Calculated properties

FeMn2CSn [P4/mmm]; revPBE; theoretical band gap 0.00 eV
TiNbMo2 [Imm2]; PET-OMat-S (machine-learned potential); isotropic shear modulus μ (Hill approximation) 49.57 GPa; Young's modulus (Voigt–Reuss–Hill average) 136.6 GPa; Poisson's ratio (Voigt–Reuss–Hill average) 0.378; aggregate compressional wave velocity VP 5.494 km s⁻¹; polycrystalline transverse sound velocity 2.433 km s⁻¹; ΘD (elastic) 321.2 K
GeBi2In2Se7 [P-3m1]; rev-vdW-DF2; density 6.644 g/cm^3; mean NN distance 2.813 Å; lattice parameter a 4.070 Å; length of lattice vector c 22.18 Å; average distance from the Se site to the atoms in its nearest-neighbour shell 2.889 Å
GeScInSe4 [I-4m2]; DFT (PBEsol); ΔHf -0.74 eV atom⁻¹
anatase TiO2 [I41/amd], 12 GPa; DFT (PBEsol); V/N 10.7 Å³/atom; vs experiment: TiO2 (I41/amd) at ambient pressure: volume 12.01 Å³/atom (diffraction)
C16 Zr2Ni [I4/mcm], uniaxial strain ∥ [100]: -4.5%; DFT (r2SCAN); N(E) within ~0.2 eV of EF 0.926 states/eV per atom; elastic strain energy 6.834 meV atom⁻¹; applied uniaxial stress (σ > 0 for tension) -2.749 GPa
Ta2VN3 [P-6], (0001) biaxial strain, ε = -2.25%; DFT (LDA); V/N 10.0 Å³/atom
Hf2Ti2C3N [R-3m], (0001) biaxial strain, ε = +2%; WC; theoretical band gap 0.00 eV